DFT results

Formula  Space group  Case  lab value  Functional  Remark  Cell volume per atom [Å³ per atom]
NiAs-type CrSb  -  -  volume 19.88 Å³/atom (diffraction)  DFT-PBEsol  -  19.3
hexagonal Na3Bi  P63/mmc  -  -  SevenNet-l3i5 (machine-learned potential)  -  31.8
orthorhombic GeSi2  Imm2  -  -  PET-OMAD-S (machine-learned potential)  -  20.8
cubic AlSn  Pm-3m  -  -  PBE+D3(BJ)  -  21.7
monoclinic Pd2Ni2SiGe3  Pm  biaxial ε∥ = +3%, (001) plane  -  DFT-PBEsol  -  14.6
monoclinic Hf3NbC2N2  Cm  [001] axis strained uniaxially by -4.5%  -  DFT-PBE  -  11.6
monoclinic ordered Ge0.5Si0.5O2  P21/c  -  -  rigid-ion Morse (force field)  -  8.9
monoclinic WGeSi  C2/m  biaxial ε∥ = -2.4%, (010) plane  -  DFT-PBEsol  -  13.7
TiMo2ReS8  Imm2  -0.5% uniaxial strain along [100]  -  GFN1-xTB (tight binding)  doubtful: it relaxed to a cell whose proportions differ from the given one's by over 8%  17.0
Se  P3121  -  volume 26.10 Å³/atom (diffraction)  PET-MAD-S 1.6+D3(BJ) (machine-learned potential)  doubtful: it relaxed to a cell whose proportions differ from the given one's by over 8%  27.6
orthorhombic ordered Ta0.5Nb0.5Al3  Cmmm  biaxial ε∥ = -2.25%, (010) plane  -  MACE-MPA-0 (machine-learned potential)  -  14.8
cubic La4Al3FeO12  Im-3m  -  -  SevenNet-0 (machine-learned potential)  -  11.4
orthorhombic Rb2Se5  P212121  -  volume 32.22 Å³/atom (diffraction)  PET-OMat-S (machine-learned potential)  -  36.4
Sn2SeTe  R-3m  -  -  DFT-PBEsol  -  29.3
L12 Ni3Pd  -  -  -  DFT-PBE  -  12.3
Cu  Fm-3m  -  volume 11.81 Å³/atom (diffraction)  SevenNet-0 (machine-learned potential)  -  11.8
monoclinic NbPtSe2Te2  Pm  -  -  PBE+D3(BJ)  -  22.6
ZrS2  P21/c  -  -  GFN1-xTB (tight binding)  -  21.1
orthorhombic FeTaO4  Cmmm  -  -  PET-OMat-S (machine-learned potential)  not the ground state  11.5
tetragonal SrPbTi2O6  P4/mmm  biaxial ε∥ = +1%, (001) plane  -  DFT-r2SCAN  -  12.3
tetragonal TaMoCo6  P4/mmm  -  -  EAM (force field)  -  12.3
trigonal Hg6S4SeTe  P3m1  -  -  MACE-MPA-0 (machine-learned potential)  -  29.4
rhombohedral ordered AlTe0.5Se0.5  R3m  -  -  PET-MAD-S 1.6+D3(BJ) (machine-learned potential)  -  27.9
B2 NiAl  Pm-3m  -  volume 11.96 Å³/atom (diffraction)  DFT (LDA)  -  11.3
Cr4AlN3  P63/mmc  -  -  PET-OMat-S (machine-learned potential)  -  10.0
trigonal PbSi7C8  P3m1  under 8 GPa  -  MACE-MPA-0+D3(BJ) (machine-learned potential)  -  10.9
Cu4TiS4  I-42m  at 5 GPa  -  DFT (LDA)  -  15.5
rhombohedral AlBSb2  R3m  under 3 GPa  -  DFT-PBEsol  -  22.5
cubic V4Co4SnSi3  P-43m  -  -  DFT-PBE  -  14.0
In3GaSbAs3  R3m  -  -  MACE-MPA-0 (machine-learned potential)  -  29.7
orthorhombic ordered InP0.5As0.5  Fdd2  -  -  DFT-PBEsol  -  26.8
tetragonal Cs2CuAlBr6  P4/mmm  -  -  PET-OMAD-S (machine-learned potential)  -  28.8